| crystal | symmetry | case | functional | remark | result | experiment |
|---|---|---|---|---|---|---|
| LiBiO₃ (lithium bismuthate) | R3c | - | MACE-MPA-0 (machine-learned potential) | - | elastic stiffness coefficient c44 53.46 GPa; Poisson's ratio νH in the Hill approximation 0.241; polycrystalline P-wave velocity 4.513 km/s; transverse wave speed cT in a polycrystalline solid 2.636 km/s; elastic Debye temperature θD 379.1 K | - |
| CuMn₃ | Pmmn | [001] axis strained uniaxially by -0.75% | GGA-PBEsol | doubtful | maximum distance from Mn to its first-shell neighbors 2.510 angstrom; average Poisson strain 0.394 % | - |
| CoIr3Ga4 | Im-3m | - | SCAN | - | calculated VBM–CBM gap 0.00 eV | - |
| Si₂H₇NS | Cc | +1.5% biaxial strain parallel to (001), zero out-of-plane strain | SCAN | - | electron effective mass 0.59 m_0 | - |
| AgSO₄ (silver(II) sulfate) | I-4 | - | r²SCAN | - | unit cell dimension a 5.894 angstrom; c-axis length 4.631 angstrom; density ρ 4.209 g/cm3; average nearest-neighbour interatomic distance 1.596 angstrom | - |
| Y₃AsS | P2₁/m | - | PET-MAD-S 1.6 (machine-learned potential) | - | volume 25.2 Å^3/atom | - |
| ZnScInO₄ | R3m | biaxially strained by -1% in the (0001) plane | r²SCAN | - | unit cell dimension a 3.378 angstrom; c-axis length 26.67 angstrom; density ρ 5.467 g/cm3; average nearest-neighbour interatomic distance 2.027 angstrom; minimum first-shell distance around Zn 1.971 angstrom; maximum distance from Zn to its first-shell neighbors 2.029 angstrom | - |
| Cu₄RuNb | F-43m | - | r²SCAN+rVV10 | - | volume 12.5 Å^3/atom | - |
| Pd3Sb | Pm-3m | on the lattice of Ni3Sb | PET-OMat-S (machine-learned potential) | - | polycrystalline P-wave velocity 6.848 km/s; transverse wave speed cT in a polycrystalline solid 2.949 km/s; elastic Debye temperature θD 423.2 K | - |
| Sn₆TeSe | Pmm2 | biaxially strained by +0.8% in the (010) plane | PET-OMAD-S (machine-learned potential) | - | ΔE vs. the undeformed cell 1.554 meV atom⁻¹; average of the two in-plane principal stresses (tension taken as positive) 1.059 GPa | - |
| C10H6N4O4 | Fmmm | at 1.5 GPa | LDA | - | calculated minimum vertical band gap 1.577 eV | - |
| ScLu₃Sb₄ | Pm-3m | [111] axis strained uniaxially by -1.5% | r²SCAN | - | R(589 nm) 41.03 %; refractive index n (λ = 589 nm) 3.648; refractive index n (λ = 193 nm) 1.472; k at 193 nm 2.016 | - |
| In5C3As | P63mc | - | SevenNet-0 (machine-learned potential) | - | volume 19.1 Å^3/atom | - |
| Zr4TiCrN6 | C2/m | - | GGA-PBEsol | - | volume 11.2 Å^3/atom | - |
| orthorhombic CaVO3 | Pnma | - | GGA-PBEsol | - | density of states N(E) averaged over approximately EF ± 0.4 eV 0.391 states/eV per atom | - |
| CuMn₄Hf₅ | P4/mmm | - | HSE | doubtful: the run may have ended in a false, metastable or unconverged electronic or spin state | volume 17.6 Å^3/atom | - |
| NaTlHg2Sb2 | P-3m1 | - | GGA-PBEsol | - | density ρ 8.619 g/cm3; average nearest-neighbour interatomic distance 2.986 angstrom; unit cell dimension a 4.785 angstrom; c-axis length 8.473 angstrom; mean bond length between the Na site and its 12 nearest neighbours 3.373 angstrom | - |
| Bi2Te3 | C2/m | - | rev-vdW-DF2 | doubtful: it relaxed to a cell whose proportions differ from the given one's by over 8% | formation enthalpy -0.21 eV per atom | Bi2Te3 (R-3m): formation enthalpy -79.21 kJ/mol (powder, 298 K, EMF of concentration cells) |
| Cs2La2SSe3 | P3m1 | - | r²SCAN | - | direction-averaged hole mass mh (harmonic mean) 0.930 m_0; G_Hill 19.27 GPa; Young's modulus E in the Hill approximation 48.74 GPa; elastic stiffness coefficient c11 61.91 GPa; elastic stiffness coefficient c12 22.88 GPa | - |
| Ta₄N₅ | I4/m | - | RPA@r²SCAN | - | formation enthalpy -1.15 eV per atom | - |
| InNi₂U₂ | P4/mbm | biaxially strained by +0.8% in the (001) plane | r²SCAN | - | density of states N(E) averaged over approximately EF ± 0.2 eV 1.760 states/eV per atom; spin polarization near EF 55.70 %; maximum site-projected spin moment 1.766 Bohr magnetons | - |
| AlLuC | Cmcm | constrained to the YAlC lattice | GGA-PBEsol | - | density of states N(E) averaged over approximately EF ± 0.2 eV 0.125 states/eV per atom | - |
| Mn₂Gd₂O₇ | C2/m | [100] axis strained uniaxially by -3.6% | PBEsol+DMFT | 4f levels left out | calculated VBM–CBM gap 0.00 eV | - |
| rock-salt gallium arsenide | Fm-3m | constrained to the GaP lattice | HSEsol+SOC | - | bulk modulus 151 GPa | unstrained GaAs (F-43m): bulk modulus 74.8 GPa (single crystal, 300 K, from single-crystal elastic constants) |